First-principles data

Formula; Symmetry; Case; Theory; Result; experiment
Cr2AlB2; Cmmm; -0.5% biaxial strain in the (100) plane; DFT (PBEsol); volume 9 Å³/atom; -
fergusonite yttrium niobate; -; -; MACE-MPA-0 (machine-learned potential); formation energy -3.3 eV/atom; -
GeSiC₂; P4̄m2, no. 115; under biaxial strain of -1.5% in the (001) plane; DFT (PBE); "lattice constant a 3.130 Å; lattice constant c 4.530 Å; density 4.666 g/cm³; mean distance to the nearest neighbour 1.914 Å; shortest distance from Si to its first shell of neighbours 1.896 Å; longest distance from Si to its first shell of neighbours 1.896 Å"; -
YSc2AlN4; R-3m; -; r2SCAN meta-GGA; volume 11 Å³/atom; -
zinc sulphide; P6₃mc, no. 186; -; Stillinger-Weber (force field); volume 20 Å³/atom; ZnS (16-layer polytype, P63mc): volume 19.78 Å³/atom (diffraction)
GeSc2SeTe3; Imm2; -; HSE06 hybrid DFT; calculated band gap 1.0 eV; -
Ni₃AlBi; P6̄m2, no. 187; -; MACE-MPA-0 (machine-learned potential); "shear modulus (Hill average) 38.28 GPa; Young's modulus (Hill average) 103.7 GPa; elastic constant C11 177.2 GPa; elastic constant C12 115.3 GPa; elastic constant C13 61.05 GPa; elastic constant C33 241.1 GPa"; -
SnGe₃S₂Se₂; Pm, no. 6; under biaxial strain of +0.8% in the (001) plane; rev-vdW-DF2; "lattice constant a 4.485 Å; lattice constant b 3.879 Å; lattice constant c 10.87 Å; density 4.907 g/cm³; mean distance to the nearest neighbour 2.535 Å; shortest distance from Sn to its first shell of neighbours 2.657 Å"; -
CrGaO₃; R32, no. 155; +2.25% (0001) biaxial strain, out-of-plane dimension fixed; DFT (PBEsol); calculated band gap 1.6 eV; -
CdZn₃O₄; P4̄m2, no. 115; -; GW (G0W0@PBEsol); calculated band gap 1.0 eV; CdZn3O4 (alloy, P63mc): band gap 2.46 eV (film, near-band-edge luminescence)
Cu₆SeS₅; P3m1, no. 156; at 4.5 GPa; DFT (PBE); volume 17 Å³/atom; -
InGa5P6; P3m1; -; vdW-DF; formation energy -0.4 eV/atom; -